Simulation summary

Cs2ClBr in R-3m by r²SCAN+SOC => electron effective mass m* 0.41 mₑ
Sn2SiGe3 in Imm2, (100) facet, 6.3-Å-thick slab passivated with hydrogen by PBE => conduction band minimum below the vacuum level 3.8 eV
Co2Hf3Ge3 in Cmcm, (001) facet, thickness t = 13.2 Å by PBE => N(E) within ~0.2 eV of E_F 0.719 states/eV per atom
AlWN2 in P3m1, (11-20) facet, thickness t = 9.0 Å by optB86b-vdW (remark: doubtful: it includes the strain energy of another functional's geometry) => surface energy γ 1.6 J/m2
La2O2Se in P-3m1, (11-20) surface, 8.1 Å film by PBE+D3(BJ) => conduction band minimum below the vacuum level 1.8 eV
AlGa2N3 in Fmm2 by rVV10 => unit cell dimension b 9.777 Å, lattice parameter c 5.468 Å, calculated density 4.115 g cm⁻³, mean distance to the closest neighbouring atom 1.830 Å, mean interatomic distance between aluminum and its 3 nearest neighbouring atoms 1.810 Å
ZrTiPTe2 in R3m by LDA => lowest q = 0 optical phonon frequency ν_opt (minus sign if imaginary) 77.48 1/cm
black As, Si_As, 1 of 24 replaced by PBE+D3(BJ) => a 3.709 Å, unit cell dimension b 10.90 Å, lattice parameter c 4.244 Å, mean distance between the dopant and its 3 nearest neighbours 2.435 Å, ΔV_atom/V_atom -1.373 %
CuAuSb2 in P-3m1, (10-10) facet, thickness t = 3.7 Å by LDA (remark: doubtful: it includes the strain energy of another functional's geometry) => surface energy γ 0.5 J/m2
zinc-blende AlSb, (110) facet, thickness t = 13.1 Å by r2SCAN => surface energy γ 0.7 J/m2
ZnCdTe2 in R3m, (11-20) facet, thickness t = 6.8 Å by PW91 => surface energy γ 0.3 J/m2
CuAlCr4S8 in I-4m2 by PBE => maximum local spin moment 2.669 Bohr magnetons [measured: CuAlCr4S8 (orthorhombic distorted breathing pyrochlore, Imm2): ordered moment = 2.2 μB (for Cr, 2 K, powder neutron diffraction)]
NaNO2 in Imm2, neutral Na interstitial, 32-atom cell, from the pure elements by SevenNet-l3i5 (machine-learned potential) => formation enthalpy -0.9 eV
SnGe4SeTe4 in R3m, (11-20) facet, thickness t = 4.2 Å by PBEsol => IP 4.5 eV
β-V2Zn2O7 by PET-MAD-S 1.6 (machine-learned potential) => cell volume per atom 12 Å3/atom [measured: volume = 12.71 Å³/atom (diffraction)]
TiNiCdTe4 in R3m, two-dimensional structure, layer count 1 by rev-vdW-DF2 => mean distance to the closest neighbouring atom 2.744 Å, distance between the outermost atomic planes 10.72 Å, a 3.783 Å
HgCdSSe in R3m, (11-20) facet, thickness t = 8.6 Å by PET-OMAD-S (machine-learned potential) => surface energy γ 0.3 J/m2
Al5P2As3 in R3m, (11-20) facet, thickness t = 7.9 Å by HSE06 => conduction band minimum below the vacuum level 4.0 eV
TiYGe in P4/nmm, neutral V_Y, 24-atom supercell, referenced to the pure elements by r2SCAN => formation enthalpy 3.5 eV
Mn2SeTe in Cm by PBE => a 7.300 Å, unit cell dimension b 4.284 Å, lattice parameter c 6.996 Å
VTa2C3 in I4/mmm, Sc_Ta, dopant: Sc, 25% by PBEsol => N(E) within ~0.4 eV of E_F 0.423 states/eV per atom
ScGe2NbO8 in I-4, neutral V_O (site 1 of 2), 24-atom supercell, referenced to the pure elements by PBE (remark: doubtful: it includes the strain energy of another functional's geometry) => formation enthalpy 3.5 eV
KMgBi in P4/nmm, (100) surface, 12.2 Å film by BLYP => surface energy γ 0.3 J/m2
WNbSSe3 in P3m1, neutral V_Nb, 24-atom supercell, referenced to the pure elements by r²SCAN+D3(BJ) => formation enthalpy 5.0 eV
HfSSe in C2/m, two-dimensional structure, 3 layers thick by GLLB-SC => hole effective mass (harmonic mean over directions) 0.226 mₑ
Ga2SbBi in R3m by PW91 => N(E) within ~0.4 eV of E_F 0.086 states/eV per atom
SnS in Pnma by HSE06@PBE => calculated band gap 1.1 eV [measured: band gap = 1.1 eV (orthorhombic, approximate)]
AlGa3As2PSb in Pm by B3LYP (remark: doubtful: it includes the strain energy of another functional's geometry) => mixing enthalpy with respect to R3m Ga3AlAs3Sb and R3m Ga3AlP3Sb 0.980 meV per atom
Sn2NiPtZr2 in R3m by PBE => formation energy -0.8 eV atom⁻¹
In2TeS, two-dimensional structure by PBE+D3(BJ) (remark: doubtful) => conduction band minimum below the vacuum level 4.2 eV
ScIn3O6 in R3 by PBEsol => electron effective mass m* 0.26 mₑ
Sb4Se3Te3 in C2/m, (010) surface, 8.3 Å film by rSCAN (remark: doubtful: it includes the strain energy of another functional's geometry) => surface energy γ 0.2 J/m2